DFT results

Crystal & Symmetry & System & Method & Result & experimental value \\
\hline
beta-NaN$_3$ & - & at 10 GPa & mBJ & directionally averaged hole effective mass (harmonic mean) 2.005 mₑ & - \\
rock-salt ZrC & - & - & DFT (PBE) & density of states within about 0.4 eV of the Fermi energy 0.163 states/eV per atom & - \\
LaCu$_2$ & #191 & - & r2SCAN meta-GGA & ρ$_{ph}$(300 K) in the ab plane 16.85 μΩ-cm; phonon-limited electrical resistivity ρ$_c$ at 300 K 28.17 μΩ-cm; electron-phonon coupling strength λ 0.458; electronic MFP λ$_e$ (T = 300 K) 6.207 nm & - \\
CaC$_2$ & #139 & - & r2SCAN meta-GGA & V/N 15.9 Å3/atom & CaC2 (P-1): volume 16.32 Å³/atom (diffraction) \\
YLuPt$_2$Sb$_2$ & #115 & - & DFT (PBEsol) & Voigt–Reuss–Hill shear modulus 53.88 GPa; E$_{VRH}$ 139.5 GPa; maximum phonon frequency at Γ (simulation cell) 204.5 cm-1; mixing enthalpy with respect to F-43m YPtSb and F-43m LuPtSb 0.807 meV/atom; VRH Poisson's ratio 0.295; longitudinal wave speed c$_L$ in a polycrystal 4.121 km s⁻¹ & - \\
LiMg & #123 & superlattice with 1/1 periodicity & DFT (PBEsol) & V/N 19.9 Å3/atom & - \\
W$_3$Nb & #221 & - & PET-OMat-S (machine-learned potential) & lowest optical phonon frequency at Γ (imaginary shown as negative) 82.95 cm-1 & - \\
Ca$_2$TeSe & #123 & - & PET-OMAD-S (machine-learned potential) & Voigt–Reuss–Hill shear modulus 28.18 GPa; E$_{VRH}$ 70.35 GPa; maximum phonon frequency at Γ (simulation cell) 214.8 cm-1; mixing enthalpy with respect to Fm-3m CaSe and Fm-3m CaTe 43.12 meV/atom; VRH Poisson's ratio 0.248; longitudinal wave speed c$_L$ in a polycrystal 4.476 km s⁻¹ & - \\